Task: estimate the GGA-PBE result for ordered Ga₀.₅Al₀.₅P (space group P3m1, trigonal).
Answer: directionally averaged hole effective mass (harmonic mean) 0.318 m_e

Q: What does GGA-PBEsol give for Li₂HOI (space group Pnma, orthorhombic)?
A: The computed bandgap energy is 4.33 eV.

Task: estimate the AM05+U result for MgMnSe₂ (magnesium manganese selenide) (space group P4̄m2, tetragonal).
Answer: magnetic moment 0.00 Bohr magnetons per atom

Q: What does GGA-PBEsol give for AlBiFe₂O₆ (aluminum bismuth iron oxide) (space group C2/m, monoclinic) (remark: not the ground state)?
A: The density ρ is 6.074 g cm⁻³, the average distance from each atom to its closest neighbor is 1.827 Å, the a-axis length is 6.791 Å, the cell length b is 6.056 Å, the unit-cell edge length c is 6.759 Å and the lattice angle β of the conventional cell is 119.2 °.

Q: What does GGA-PBEsol give for 51R-SiC (space group R3m, rhombohedral)?
A: The E_f is -0.27 eV atom⁻¹.
Experiment gives SiC (β, cubic, F-43m) a formation enthalpy of -65.3 kJ/mol (298 K).

Task: estimate the BLYP result for trigonal Cs₃Sb₂Cl₉ (space group P321, trigonal) (-0.75% (112̄0) biaxial strain).
Answer: computed direct gap E_g,dir 2.513 eV
Measurements on unstrained Cs3Sb2Cl9 (orthorhombic beta phase, Pnma) find an optical gap of 2.98 eV (UV-vis diffuse reflectance).

Task: estimate the PET-OMAD-S (machine-learned potential) result for the Re-Ru compound ReRu₃ (space group P6₃/mmc, hexagonal) (+1.5% (101̄0) biaxial strain).
Answer: elastic strain energy 11.68 meV per atom and ⟨σ_∥⟩ (tension positive) 8.875 GPa

Task: estimate the SevenNet-0+D3(BJ) (machine-learned potential) result for ordered ScGa₀.₅Al₀.₅O₃ (space group Cm, monoclinic).
Answer: lowest zone-center optical phonon frequency (negative if imaginary) 75.00 cm⁻¹

Q: What does HSEsol give for ideal beta-cristobalite GeO₂ (space group Fd3̄m, cubic)?
A: The computed direct gap E_g,dir is 4.835 eV.
Experiment gives GeO2 (rutile, P42/mnm) a band gap of 4.68 eV.

Task: estimate the GGA-PBE result for a sheet of WMo3SeTe7 (+1% biaxial strain in its plane) (remark: doubtful).
Answer: E_vac − E_F 3.77 eV

Q: What does rVV10 give for Al₂B₄N₅P (space group Cm, monoclinic) (at 1.5 gigapascals)?
A: The volume is 11.9 Å³/atom.

Task: estimate the GGA-PBE result for L12 Au3Ni (space group Pm-3m).
Answer: ν_H 0.422, v_L (polycrystal) 3.398 km/s, polycrystalline shear wave velocity 1.251 km/s and Debye temperature from elastic constants 167.1 K

Q: What does GGA-PBEsol give for TiTaGe₂Si₂ (space group C2, monoclinic)?
A: The density of states N(E) averaged over approximately E_F ± 0.2 eV is 0.298 states/eV per atom.

Task: estimate the MACE-MPA-0 (machine-learned potential) result for ordered Hf₀.₄Zr₀.₂Ti₀.₄N (space group R3̄m, rhombohedral) (uniaxial strain ∥ [0001]: +1.5%).
Answer: volume 11.0 Å³/atom

Q: What does r2SCAN meta-GGA give for Au3CuSn4 (space group C2/m) (+2% biaxial strain in the (001) plane)?
A: The density of states N(E) averaged over approximately E_F ± 0.2 eV is 0.325 states/eV per atom, the elastic strain energy is 5.846 meV per atom and the ⟨σ_∥⟩ (tension positive) is 2.124 GPa.

Task: estimate the GGA-PBE result for Sr₂TiRuO₆ (strontium titanium ruthenium oxide) (space group I4/m, tetragonal) (+3% uniaxial deformation along [001], cell otherwise fixed).
Answer: density of states N(E) averaged over approximately E_F ± 0.2 eV 0.249 states/eV per atom, spin polarisation near the Fermi level -77.62 % and maximum local spin moment 1.301 Bohr magnetons

Task: estimate the r2SCAN+D3(BJ) result for In2AlB3N6 (space group P3m1).
Answer: density ρ 4.772 g cm⁻³, average distance from each atom to its closest neighbor 1.834 Å, a-axis length 2.708 Å, unit-cell edge length c 20.45 Å and average distance from the In site to its first coordination shell 2.262 Å

Q: What does GGA-PBE give for ordered Cd₀.₂₅Hg₀.₂₅Zn₀.₅S (space group P3m1, trigonal) (+1.2% (0001) biaxial strain)?
A: The elastic strain energy is 1.996 meV per atom and the ⟨σ_∥⟩ (tension positive) is 1.200 GPa.

Task: estimate the GGA-PBE result for B₅AlN₄P₂ (space group Cm, monoclinic) (remark: doubtful: the result may have an error that comes from the set-up or the analysis).
Answer: average distance from the B site to its first coordination shell 1.732 Å

Task: estimate the PBE+U result for Cs₂SrMn₂F₈ (cesium strontium manganese fluoride) (space group R3̄m, rhombohedral).
Answer: a-axis length 6.497 Å and unit-cell edge length c 22.72 Å

Q: What does GGA-PBEsol give for La₃FeAl₂O₉ (lanthanum iron aluminum oxide) (space group P4/mmm, tetragonal) (under biaxial strain of -3% in the (001) plane, other dimensions fixed) (remark: doubtful)?
A: The magnetic moment is 0.15 Bohr magnetons per atom.

Task: estimate the GGA-PBEsol result for RbKAs2F12 (space group P-1) (-0.8% biaxial strain in the (001) plane).
Answer: computed bandgap energy 5.36 eV

Q: What does DFT-LDA give for fluorite-type PtGa2 (space group Fm-3m)?
A: The density of states N(E) averaged over approximately E_F ± 0.2 eV is 0.446 states/eV per atom and the mean Fermi velocity ⟨v_F⟩ is 9.342 10⁵ m/s.

Task: estimate the HSE06 hybrid DFT result for MnSe (manganese selenide) (space group R3̄m, rhombohedral) (under biaxial strain of +2% in the (0001) plane, other dimensions fixed).
Answer: computed bandgap energy 2.62 eV
Experimentally, unstrained MnSe (NaCl type, Fm-3m) has a band gap of 2.5 eV.

Q: What does GGA-PBE give for LaOF (space group F-43m)?
A: The bulk elastic modulus is 119 GPa.

Q: What does GGA-PBEsol give for KY₂CuS₄ (potassium yttrium copper sulfide) (space group Cmcm, orthorhombic) (+1% (001) biaxial strain)?
A: The directionally averaged hole effective mass (harmonic mean) is 0.640 m_e, the elastic strain energy is 1.592 meV per atom and the ⟨σ_∥⟩ (tension positive) is 1.148 GPa.

Q: What does PET-OMat-S (machine-learned potential) give for inverse perovskite La₃InN?
A: The v_L (polycrystal) is 4.210 km/s, the polycrystalline shear wave velocity is 2.467 km/s and the Debye temperature from elastic constants is 270.8 K.

Q: What does DFT-LDA give for the Ni-Ag-Cu-Sn compound Ni₄AgCuSn₂ (space group R3̄m, rhombohedral) (uniaxial strain ∥ [0001]: +2.25%)?
A: The density of states N(E) averaged over approximately E_F ± 0.2 eV is 0.519 states/eV per atom.

Q: What does GGA-PBEsol give for InGaZnO₄ (indium gallium zinc oxide) (space group R3m, rhombohedral) (-1.5% uniaxial deformation along [0001], cell otherwise fixed)?
A: The effective mass of electrons is 0.20 m_e.
Experimentally, unstrained InGaZnO4 (amorphous) has an electron mass of 0.34 m_e.

Task: estimate the GGA-PBE result for ordered HgSe₀.₅Te₀.₅ (space group P3m1, trigonal) (remark: doubtful).
Answer: isotropic shear modulus μ (Hill approximation) 11.64 GPa, E_Hill 31.61 GPa, elastic stiffness c11 52.57 GPa, elastic stiffness c12 33.42 GPa, elastic stiffness c13 24.05 GPa and elastic stiffness c33 66.05 GPa

Q: What does PET-OMAD-S (machine-learned potential) give for B₂NP (space group R3m, rhombohedral) (-1.5% (0001) biaxial strain)?
A: The volume is 8.5 Å³/atom.

Q: What does GGA-PBEsol give for the Al-Cu compound AlCu (space group Pm3̄m, cubic)?
A: The a-axis length is 2.961 Å, the density ρ is 5.791 g cm⁻³ and the average distance from each atom to its closest neighbor is 2.564 Å.
When AlCu (body-centered orthorhombic) is measured, the density is 5.13 g/cm³.